DFT results

We ran PBEsol ΔSCF on r2SCAN+rVV10 geometries on a surface Si atom (bonded to 3 O, and to N of the adsorbate; 1.0 Å below the adsorbate-free surface's top heavy atom) beside reacted NH (turned into H2NO (with OH from the slab, on Si)) on silanol-terminated α-quartz SiO2(0001) slab (geminal SiOH: 9.7 nm⁻²) (surface coverage 0.70 nm⁻²) (remark: its lab check passed, but had no case like this; other products may be lower) and found that its Si 2p3/2 XPS binding energy referred to the vacuum level of the surface before adsorption and calibrated to a single measured peak is 108.13 eV and its Si 2p3/2 CLS relative to the substrate component is -0.31 eV.
We ran rev-vdW-DF2 on O3 adsorbed on Ir(111) with an O precoverage of 9.7 nm⁻² (slab cell with a surface area of 1.03 nm²) (remark: the layer rearranges into a higher form than its reference, and a lower one may exist; it may split as it lands; the search may have missed a lower arrangement of the layer) and found that its d_min(O–Ir), adsorbate O to surface Ir is 2.00 angstrom and its longest oxygen-oxygen bond length in the adsorbate is 1.43 angstrom.
We ran r2SCAN-D4/SMD//B3LYP-D4 with no outer waters on the aqueous conversion of [Zn(C2H3N4)(H2O)5]⁺ (octahedral, singlet, ligand bound by 1 ring N) to [Zn(C2H4N4)(OH)(H2O)3]⁺ (trigonal bipyramidal, singlet, ligand bound by 1 ring N, protonated at ring N) (balanced by liquid water; ligand, in any protonation state: 3-amino-1,2,4-triazole) (remark: not checked against measurements) and found that its Gibbs energy change under standard-state conditions at 25 °C is -9.3 kJ/mol.
When single Sc atom on freestanding 1H-NbS2 monolayer with an S divacancy formed by removing the top and bottom S atoms of one column is calculated with rev-vdW-DF2 (remark: the same calculation in r2SCAN+rVV10 missed its lab check; a lower state that displaces an atom of the sheet isn't counted; a site away from the opening is lower), the adsorption energy at the most stable site, relative to the isolated atom (positive = bound) is 6.11 eV, the E_f at the lowest-energy site (μ_Sc = bulk Sc) is -1.99 eV and the ΔE_min (ref. adatom on pristine sheet) is 0.78 eV.
When an O atom (bonded to 3 In and 1 Ga; 3.82 Å from the defect) at interstitial H (charge +1; as a hydroxyl; nearest metals Zn at 2.5 Å, Zn at 2.6 Å, In at 2.7 Å, Zn at 2.9 Å and Zn at 3.0 Å) in amorphous phase of InGaZnO4 (3 K/ps quench) is calculated with HSE06 on r2SCAN geometries (remark: such values missed their lab check; a learned potential made the glass; the sign means little, as η is near 1), the ¹⁷O NMR quadrupolar coupling parameter C_Q is -2.35 MHz.
When the gas-phase dissociative electron attachment e⁻ + SiMe3(NEt2) → SiMe2(NEt2) + CH3⁻ is calculated with ωB97M-V//ωB97X-D3(BJ) (remark: not checked against measurements), the thermodynamic energy threshold E_thr at 0 K is 3.90 eV.
When Te migration by the vacancy mechanism in 4H-SiC (P63mc) (path: the lowest for long-range travel within one plane, on Si's site, paired with a vacancy of Si, charge +1) is calculated with DD-r2SCAN (remark: a rival form or path lies close; the supercell may bias an open shell's anisotropy; not checked against measurements), the biaxial strain sensitivity of the activation energy for migration, (001) plane, tension positive is -352 meV/%, the min. dE_m/dε over orientations (uniaxial stress ∥ [100], tensile ε > 0) is -217 meV/% and the highest change in migration barrier per unit tensile strain over all orientations, uniaxial stress along [100] is -18 meV/%.
When F in place of one Mo atom in the top plane of the Mo(110) surface (F relaxes off the site) is calculated with RPBE on rescaled rev-vdW-DF2 geometries (remark: the same calculation in rev-vdW-DF2 missed its lab check on pure metals; metastable, as the impurity lies lower away from the site), the energy to replace one molybdenum atom with fluorine, referred to gaseous HF less half a molecule of H2 and to solid molybdenum is 0.04 eV and the segregation energy E_seg with respect to the same type of site at a depth of 4.4 Å (negative if this site is favoured) is -4.00 eV.
When a phosphorus–phosphorus defect pair (P_N–P_N) in wurtzite gallium(III) nitride (charge 0, atom: N with 4 Ga at 1.92 to 1.95 Å, 3.3 Å from the defect) is calculated with r2SCAN meta-GGA, the ground-state Bader charge of N is -1.60 e and the change in N Bader charge relative to the perfect crystal is 0.01 e.
When gaseous MoCp(OMe) (name: (cyclopentadienyl)(methoxo)molybdenum) is calculated with B2GP-PLYP-D3(BJ)//ωB97X-D3(BJ) (remark: not checked against measurements; spin-contaminated; an electronic state is unsure), the VEA is 0.02 eV, the EA_adiab is 0.08 eV and the vertical detachment energy of the anion is 0.07 eV.
Experimentally, RbAu4In6 (P-6m2) has a = 8.079, c = 4.486 Å (293 K, X-ray diffraction). When RbAu4In6 (P-6m2, #187) is calculated with r2SCAN meta-GGA, the a-axis lattice constant is 8.155 angstrom and the unit-cell edge length c is 4.507 angstrom.
When interstitial H near the Si0.5Ge0.5/Si(001) interface, with the Si0.5Ge0.5 pseudomorphic (depth 6.8 Å in Si (interface 1), bonded to 2 Si in charge state +1 and to 1 Si in charge state -1) is calculated with r2SCAN meta-GGA (remark: one site in one model; the same calculation in HSE06 missed its lab check), the U_eff = E(q+1) + E(q−1) − 2E(q) at q = 0 is -0.12 eV.
When an O atom (neighbours Ga at 1.81 Å (which has 4 O), Ga at 1.82 Å (4 O), Zn at 1.98 Å (4 O)) in amorphous indium gallium zinc oxide with an atomic ratio of In:Ga:Zn = 1:2:1 (pristine, quenched model 4, 1 eV broadening, energies calibrated against the measured ZnO peak) is calculated with r2SCAN with a full core hole (remark: not checked against measurements; a learned potential made the glass), the X-ray absorption cross-section σ at O K-edge peak 1 of 2 is 1.30 Mb and the O K-edge XAS peak cross-section (peak 2 of 2) is 0.61 Mb.
We ran HSE06+rVV10 on r2SCAN+rVV10 geometries on one Mo atom on free-standing monolayer 1H-MoS2 with a vacancy of one Mo and three of its S neighbours (cut from the upper face) (remark: the same calculation in r2SCAN+rVV10 missed its lab check) and found that its adsorption energy at the most stable site, relative to the isolated atom (positive = bound) is 6.95 eV and its ΔE_min (ref. adatom on pristine sheet) is -5.74 eV.
We ran HISS on an O vacancy with added NH near the a-HfO2/a-In2O3 interface (within non-crystalline In2O3, 1.3 Å from interface no. 1) (remark: one site in one model; a nearby site is lower; a lower state of another sort isn't counted; a lower structure may be missing; not checked against measurements) and found that its NH binding energy E_b (vs. free radical, E_F at the a-In2O3 CBM, positive = bound) is 2.71 eV.
We ran DD-PBE0 on HSE06 geometries on a vacancy–carbon defect pair (V_O–C_O) in monoclinic hafnium dioxide (P2_1/c, #14) (charge -1, spin 1/2, on the O site with 4 Hf at a mean 2.20 Å and the O site with 3 Hf at a mean 2.08 Å, about C1 symmetry, nucleus: Hf with 6 O at 2.09 to 2.29 Å and 1 C at 2.17 Å, 6.12 Å from the atom with the most spin) (remark: hardly checked against measurements for such a metal; the orbital term is left out, and may be large; the isotropic part lacks core polarization) and found that its isotropic hyperfine coupling constant of ¹⁷⁷Hf is 28.6 MHz and its ¹⁷⁷Hf anisotropic hyperfine parameter b (A∥ = a + 2b) is 1.37 MHz.
We ran r2SCAN+rVV10 with PBEsol's Born charges and ε∞ on rutile-type TiO2 ((110) film clamped to the lattice of RhO2, space group Cmm2, the ideal rutile cell's axes a ≤ b, single domain at 0 K and fixed strain) (remark: this method missed its lab check; the cell is polar, so this may be a frozen ferroelectric's response; undoped rutile TiO2 comes out much too soft) and found that its effective out-of-plane k value over ±1 MV/cm is 245, its induced polarization along the film normal at E = 1 MV/cm is 21.62 μC/cm² and its out-of-plane energy storage density at 1 MV/cm is 11.05 J/cm³.
We ran HSE06 hybrid DFT on an O vacancy complexed with added hydrogen near the interface of a HfO2 film with its Si(001) substrate (0.3 Å into the amorphous HfO2 from interface 1, the upper (001) face of Si against HfO2) (remark: one site in one model; the passivant doesn't stay bonded at the defect; its depth differs with its charge; not checked against measurements) and found that its H binding energy at fixed charge state q = +1 (free-atom reference, positive = bound) is 3.68 eV.
We ran r2SCAN with semicore states on an O atom (bonded to 2 In and 1 Zn at 1.84 to 2.16 Å) in amorphous indium gallium zinc oxide with an atomic ratio of In:Ga:Zn = 2:1:1 (pristine, quenched model 6) (remark: such values missed their lab check; a learned potential made the glass) and found that its ¹⁷O NMR quadrupolar coupling parameter C_Q is 5.07 MHz.
We ran ωB97M-V//r2SCAN+rVV10 on the reaction FC6H4NH2 → C6H5FN* + H* (by N-H scission) on amorphous Al2O3 surface with an OH density of 7.2 nm⁻² (in-plane cell area 1.11 nm²) (remark: not checked against measurements; one patch of a glass that a learned potential made; the slab has a lower form) and found that its ΔE, separated reactants → adsorbed products is -0.54 eV.
When a free-standing 0.78 nm diameter [111] nanowire of Al3Sc (scandium trialuminide) (Pm-3m, #221) (wire stoichiometry Al15Sc5, 20 atoms in the 1D unit cell) is calculated with RPBE on rescaled r2SCAN geometries (remark: not checked against measurements; run without spin, though it may be magnetic), the per-atom excess energy E_exc vs. bulk (0 K) is 0.796 eV per atom and the energy relative to bulk, normalised to the nominal surface area (T = 0 K) is 1.43 J/m2.
We ran r2SCAN on r2SCAN+rVV10 geometries on Al in place of Hf paired with a vacancy of O at the 180° domain wall on (010) in polar orthorhombic (Pca21) Hf0.5Zr0.5O2 (with the tetragonal pattern reversed and the polar layers in register, which is locally Pbca, cations ordered in planes that alternate along c, charge +1, defect at (0, 0, 0) and (0.25, -0.25, -0.25) of the non-polar parent's cell, 3-fold O site, one defect per 53 Å² of wall) (remark: not checked against measurements; uncorrected for its images' field, which can attract the wall) and found that its energy of attraction between the defect and the domain wall (negative if they repel) is -0.004 eV and its defect energy offset between the two domains, magnitude is 0.690 eV.
We ran r2SCAN meta-GGA on an O atom (bonded to 1 In, 2 Ga and 1 Zn; 2.42 Å from the defect) at interstitial H (charge -1; as H on metal; nearest metals Ga at 1.7 Å, Zn at 1.7 Å, In at 3.0 Å, Ga at 3.0 Å and In at 3.2 Å) in amorphous In-Ga-Zn oxide (In:Ga:Zn = 2:2:1) (remark: such values missed their lab check; a learned potential made the glass; usually not the lowest form at this charge; includes a lasting rearrangement of the glass; the sign means little, as η is near 1) and found that its ¹⁷O NMR quadrupolar coupling parameter C_Q is 2.98 MHz and its electric field gradient asymmetry parameter is 0.94.
When gaseous InHMe (name: hydrido(methyl)indium) is calculated with ωB97M-V//ωB97X-D3(BJ), the In 5p AO contribution to the ionized MO (vertical ionization) is 44 %, the In 5s AO contribution to the ionized MO (vertical ionization) is 24 %, the C 2p AO contribution to the ionized MO (vertical ionization) is 12 %, the H 1s AO contribution to the ionized MO (vertical ionization) is 11 %, the share of the vertical-ionization hole orbital not accounted for by the isolated atoms' occupied shells is 7 % and the RMS radius of the orbital vacated by vertical ionization is 1.9 angstrom.
We ran RPA@PBEsol//r2SCAN+rVV10 on SiH3(NMe2) adsorbed on hydroxylated anatase TiO2(001), with 4.7 terminal OH per nm² (molecular adsorption, coverage 0.78 nm⁻²) (remark: not checked against measurements; the real surface's reconstruction is left out) and found that its adsorption energy (negative if bound) is -0.85 eV.
When the gas-phase dissociative electron attachment e⁻ + ZrMeCl2 → ZrMeCl⁻ + Cl is calculated with r2SCAN-D4//ωB97X-D3(BJ) (remark: not checked against measurements), the thermodynamic energy threshold E_thr at 0 K is 4.47 eV.
We ran ωB97M-V//ωB97X-D3(BJ) on the gas-phase DEA channel Ga(SiH3)2 + e⁻ → Ga(SiH3)⁻ + SiH3 (remark: not checked against measurements) and found that its thermodynamic energy threshold E_thr at 0 K is 0.85 eV.
We ran PBEsol ΔSCF on r2SCAN geometries on a vacancy on the gallium sublattice (V_Ga) in zinc-blende gallium(III) phosphide (charge -3, atom: P with 3 Ga at 2.31 to 2.32 Å, 2.1 Å from the defect) (remark: such values missed their lab check, which had only other elements) and found that its P 2p XPS chemical shift relative to the defect-free host is -1.52 eV.
We ran RPBE + harmonic transition-state theory on rescaled rev-vdW-DF2 geometries and vibrations on inward diffusion of H at the Al-terminated Al3Ta(110) surface (the most weakly bound atom of an adsorbed layer of 10.0 H atoms/nm² (7 per cell), with the others left on the surface, from its most stable site up to 2.15 Å deep to that 2.15 to 5 Å deep, no tunneling) (remark: not checked against measurements; a lower route may have been missed) and found that its base-10 logarithm of the rate constant in s⁻¹ at 200 °C is 2.6, its base-10 logarithm of the rate constant in s⁻¹ at 300 °C is 4.5 and its base-10 logarithm of the rate constant in s⁻¹ at 400 °C is 5.8.
We ran r2SCAN+rVV10 on the band of the bend of GeH bonded to three Si (2 modes per cell) at the reacting site before the step H* + H* → H2(g) (at two bonded surface atoms (Si-H and Ge-H)) on H-covered Si(110) (1.3 nm² cell) (remark: not checked against measurements; this method's intensities are noisy on Si and Ge, and weak ones by twofold or more) and found that its IR intensity per cell with the field normal to the surface is 1.6 km/mol.
When a tungsten-for-aluminum substitution (W_Al) in RuAl (ruthenium aluminide) (Pm-3m, #221) is calculated with PBEsol on r2SCAN geometries (remark: not checked against measurements), the solution energy of W relative to bulk W and bulk Al is 0.33 eV.
When an O atom (bonded to 1 Hf at 2.04 Å and 3 W at 2.09 to 2.16 Å; 1.2 Å outside the electrode's outer plane) in a stack of amorphous HfO2 layer contacted on both sides by W(110) is calculated with r2SCAN ΔSCF (remark: atoms' shifts narrowly missed their lab check; one small model of the interface; the stack has a lower, rebuilt form; the shift's zero is unsure by a few tenths of an eV), the ΔBE(O 1s) vs. the mean in amorphous HfO2 at 3–5.5 Å from the metal is 0.93 eV.